Computed values

Calculations on Tl2MnF6 in Fm-3m with r2SCAN+U yield a volume of 17 Å³ per atom.
With GGA-PBEsol, we obtain for La3Al in Pm-3m, cubic a logarithmic mean energy of the phonons that couple of 7.4 meV, a London penetration depth without defects of 72 nm, a coherence length without defects of 16 nm, a spread of the superconducting gap over the Fermi surface of 20 % and a product of λ and the phonons' mean square energy of 124 meV².
Calculations on NaCoRuCl6 in P312, trigonal with r2SCAN+U+rVV10 yield a largest atomic moment of 2.67 μB and a magnetisation of 0.00 T.
With r²SCAN, we obtain for orthorhombic PbBr2 a calculated band gap of 3.5 eV. Experiment gives it a band gap of 4.1 eV (8 K, two-photon excitation spectroscopy).
Calculations on KBaNbO4 in C2/m (compare: mixture) with PBE against the same mixture yield an energy in PBE above the mixture of its competing phases of -9 meV per atom.
With r²SCAN, we obtain for Sr2CrNbO6 in Fm-3m a volume of 12 Å³ per atom.
With r²SCAN, we obtain for infinite-layer CaCuO2 a density of 4.85 g/cm³ and a cohesive energy of 4.92 eV/atom.
Calculations on Au2P3 in C2/m, monoclinic with r²SCAN yield a density of 8.42 g/cm³, an energy above competing phases of -36 meV/atom, a cohesive energy of 3.57 eV/atom and a states at Fermi level of 0.02 per eV per atom.
With BEEF-vdW, we obtain for MgCoSi in Pnma, orthorhombic (compare: mixture) a formation energy in BEEF-vdW of -0.342 eV per atom, a spread of the formation energy over BEEF-vdW's ensemble of 0.074 eV per atom, a spread of the energy above the mixture of its competing phases of 150 meV per atom and a share of the ensemble in which it lies below the mixture of its competing phases of 42 %.
With r²SCAN, we obtain for Pt12Si5 in I4/m, tetragonal a calculated band gap of 0.0 eV.
With r2SCAN+rVV10, we obtain for Al2Si2O5(OH)4 in P1 a formation energy of -2.5 eV per atom. When it is measured, the formation enthalpy is -979.47 kcal/mol (kaolinite, 298 K).
With HSE, we obtain for LuCu3S3 in R-3 a calculated band gap of 2.5 eV. When LuCu3S3 (trigonal, P-3) is measured, the band gap is 1.5 eV (thermal gap from conductivity).
Calculations on DySCl in P21/c, monoclinic with r²SCAN yield a formation energy of -2.5 eV per atom.
Calculations on PbSnTe2 in R-3m, rhombohedral with HSE yield a calculated least direct gap of 0.66 eV.
Calculations on RhTe4 in Ccce, orthorhombic with r2SCAN+rVV10 yield a net magnetic moment of 0.0 μB per atom.
With r2SCAN+rVV10 fit to orders, we obtain for spinel CdCr2S4 (transition: Curie) a Curie-Weiss temperature by the fit to orders of 238 K, a magnon bandwidth by the fit to orders of 65 meV and a spin-wave stiffness by the fit to orders of 40 meV Å². In experiments on it, the Curie-Weiss temperature is 155 K (from the magnetic susceptibility, on a single crystal).